| compound | symmetry | system | experiment | method | result |
|---|---|---|---|---|---|
| CoScBC | Pmc2₁, No. 26 | - | - | HSE06 | mean density of states in a window of roughly ±0.4 eV centred on E_F 0.349 states/eV per atom |
| Fe₃Si₂ | R3̄m, No. 166 | - | - | HSE06 | calculated band gap E_g 0.00 eV |
| urea (CH4N2O) | P-421m | - | optical gap = 6.18 eV (optical data) | HSE06+D3 | calculated band gap E_g 6.70 eV |
| Ti₂CrSiC₄ | P3m1, No. 156 | on the lattice of WTi2SiC4 | - | r2SCAN | net magnetization 0.25 μB/atom |
| Al₃Co₆MoTa₂ | P4/mmm, No. 123 | - | - | MACE-MPA-0 (machine-learned potential) | VRH shear modulus G 87.87 GPa; VRH-averaged elastic modulus E 232.2 GPa; elastic stiffness c11 322.9 GPa; elastic stiffness c12 134.3 GPa; elastic stiffness c13 179.4 GPa; elastic stiffness c33 321.7 GPa |
| RbTe | P-62m | at 1 GPa | - | HSE06 | calculated lowest direct band-gap energy E_dir 1.783 eV; directionally averaged hole effective mass (harmonic mean) 1.201 mₑ |
| Cu₂SiS₂Te | Imm2, No. 44 | - | - | evGW@r2SCAN | calculated band gap E_g 1.29 eV |
| ZrAgGe | P4/nmm | - | - | BLYP | V/N 19.8 Å³ per atom |
| Zr4Pt4SnGeSi2 | Pm | +2.4% uniaxial strain along [001] | - | evGW@r2SCAN | calculated band gap E_g 1.45 eV |
| Ga₂Zn₄La | Cmmm, No. 65 | at 5 GPa | - | r2SCAN | V/N 17.0 Å³ per atom |
| In₃BAs₂Sb₂ | P3m1, No. 156 | - | - | HSE06 | mean density of states in a window of roughly ±0.2 eV centred on E_F 0.066 states/eV per atom |
| Ni₂PtPdTi₄Si₄ | Pm, No. 6 | - | - | PBEsol | enthalpy of formation -0.81 eV atom⁻¹ |